Simulation summary

| Crystal | Space group | Functional | Bulk modulus [GPa] | experimental value |
|---|---|---|---|---|
| PbHg$_{3}$SeTe$_{3}$ | No. 123 | MACE-MPA-0 (machine-learned potential) | 37 | - |
| In$_{2}$CN | No. 166 | PET-OMat-S (machine-learned potential) | 136 | - |
| Hf$_{4}$Al$_{3}$C$_{6}$ | No. 194 | MACE-MPA-0 (machine-learned potential) | 236 | - |
| rock-salt InN | Fm-3m | GFN1-xTB (tight binding) | 124 | bulk modulus 170 GPa (rocksalt) |
| SnSi$_{2}$ | No. 164 | GGA-PBEsol | 68 | - |
| germanium(IV) nitride | No. 220 | GGA-PBEsol | 190 | Ge3N4 (Fd-3m): bulk modulus 322 GPa (laser ultrasonics) |
| Co$_{6}$ZrSiGe$_{5}$ | No. 187 | PET-OMat-S (machine-learned potential) | 172 | - |
| GaAlNP | No. 156 | PET-OMAD-S+D3(BJ) (machine-learned potential) | 120 | - |
| Zr$_{2}$NbCN$_{2}$ | No. 6 | MACE-MPA-0 (machine-learned potential) | 230 | - |
| GaScSi2O7 | C2 | MACE-MPA-0 (machine-learned potential) | 152 | - |
| Mg$_{2}$GeSiN$_{4}$ | No. 7 | PET-OMAD-S (machine-learned potential) | 162 | - |
| AuCu3-type ScPd$_{3}$ | - | GGA-PBEsol | 169 | - |
| Nb2O5 | Pbam | GGA-PBEsol | 21 | - |
| Pb2NCl | R-3m | PET-OMAD-S (machine-learned potential) | 58 | - |
| fcc platinum | - | EAM (force field) | 237 | bulk modulus 276 GPa (fcc, 298 K, annealed) |
| Zn$_{4}$S$_{3}$Te | No. 156 | Stillinger-Weber (force field) | 107 | - |
| Zn2In2O5 | P63/mmc | GGA-PBE | 133 | - |
| lithium gallium sulfide | No. 166 | PET-OMat-S (machine-learned potential) | 59 | - |
| MgLiP | No. 189 | GGA-PBE | 59 | - |
| CaAl2Si2-type BaCd$_{2}$As$_{2}$ | No. 164 | PET-OMAD-S (machine-learned potential) | 47 | - |
| MgLu2C2 | P-3m1 | PET-OMAD-S (machine-learned potential) | 118 | - |
| antiperovskite Sc$_{3}$InC | No. 221 | GGA-PBEsol | 106 | - |
| HfVN$_{2}$ | No. 187 | GGA-PBEsol | 298 | - |
| rutile hafnium dioxide | - | SCAN | 241 | HfO2 (PbCl2 type, Pnma): bulk modulus 340 GPa |